DFT results

Formula	Symmetry	Method	Result	experimental value
ordered Mg0.5Hg0.5In2Se4	R3m	DFT-HSE06	calculated least direct gap 0.74 eV; calculated band gap with spin-orbit coupling 0.47 eV	-
beryllium telluride (BeTe)	P42/mnm	DFT-HSE06	calculated least direct gap 2.90 eV	BeTe (F-43m): smallest direct gap 4.1 eV (298 K)
B4 magnesium selenide	-	DFT-HSE06	calculated least direct gap 3.68 eV; calculated band gap with spin-orbit coupling 3.56 eV	MgSe (zinc blende, F-43m): band gap 4.05 eV (300 K)
SnIrAs	Pmn21	DFT-HSE06	calculated least direct gap 0.63 eV	-
VLi3Se4	I-42m	DFT-HSE06	calculated least direct gap 2.32 eV; calculated band gap with spin-orbit coupling 2.04 eV	-
Cu2SrO4	P4/mnc	DFT-HSE06	calculated least direct gap 3.49 eV; density 4.68 g/cm³; energy above competing phases 83 meV/atom	-
SiTeS	P21/c	HSE06+D3	calculated least direct gap 2.60 eV; calculated band gap with spin-orbit coupling 2.47 eV; density 3.84 g/cm³; energy above competing phases 36 meV/atom	-
perovskite lanthanum lutetium oxide	-	DFT-HSE06	calculated least direct gap 6.37 eV; calculated band gap with spin-orbit coupling 6.33 eV	optical gap 5.6 eV (at an unstated temperature, on a single crystal), optical gap 5.6 eV (perovskite)
LuGaO3	P63cm	DFT-HSE06	calculated least direct gap 4.64 eV	-
ZnMg2TeS2	Cmc21	DFT-HSE06	calculated least direct gap 3.50 eV; calculated band gap with spin-orbit coupling 3.34 eV	-
PbGe3O8	P-3m1	DFT-HSE06	calculated least direct gap 2.83 eV; calculated band gap with spin-orbit coupling 2.68 eV	-
CuIn4SbF20	P-1	HSE06+D3	calculated least direct gap 3.20 eV; calculated band gap with spin-orbit coupling 3.19 eV; density 4.48 g/cm³; energy above competing phases 13 meV/atom	-